DFT results

TmB2C2 (P4/mbm) | r²SCAN | volume per atom 9.8 Å3/atom; vs lab value: volume 9.86 Å³/atom (diffraction)
Y2Ir3CuGe4 (P-4m2) | r²SCAN | unscreened Drude plasma energy 4.22 eV | lowest principal unscreened plasma frequency 2.36 eV | first (lowest) plasmon energy 18.37 eV | plasmonic figure of merit −ε′/ε″ at 633 nm 0.57 | solar absorptance αs (opaque) 40 % | visible light transmittance of a 10 nm film 41 %